PBEsol+SOC gives GdScO₂ (gadolinium scandium oxide) [R3̄m] a net spin moment of 1.73 μB/atom.
DFT-r2SCAN gives Cu₂NiSnO₄ (copper nickel tin oxide) [P2/m] a lattice parameter a of 5.331 angstrom, a b lattice parameter of 3.157 angstrom, a cell parameter along the c axis of 6.043 angstrom, a crystallographic density Dx of 6.317 g cm⁻³, an average nearest-neighbour interatomic distance of 1.892 angstrom and an angle β between the conventional lattice vectors a and c of 107.7 degrees.
DFT-r2SCAN predicts that ferroelectric lithium niobate (+1% biaxial strain parallel to (112̄0)) (remark: without LO-TO splitting) has a top zone-centre optical mode of 884 cm-1. As measured, unstrained LiNbO3 (R-3) has a highest zone-centre phonon of 738 cm⁻¹ (powder, Raman scattering).
MS0 predicts that WNi3Ga2 [P4/mmm] has an E_f of -0.24 eV atom⁻¹.
r²SCAN+D3(BJ) gives Y₆WO₁₂ (yttrium tungsten oxide) [R3̄] an atomic volume of 13.4 A^3/atom. Measurements on it find a volume of 13.48 Å³/atom (diffraction).
DFT (LDA) predicts that VCrB₂ (vanadium chromium boride) [Amm2] has an atomic volume of 8.3 A^3/atom.
r²SCAN+SOC gives CsAlS2 [C2/c] an E_f of -1.58 eV atom⁻¹.
GW (G₀W₀@r²SCAN) gives lead metatantalate [C2/m] a calculated minimum direct band gap of 5.246 eV.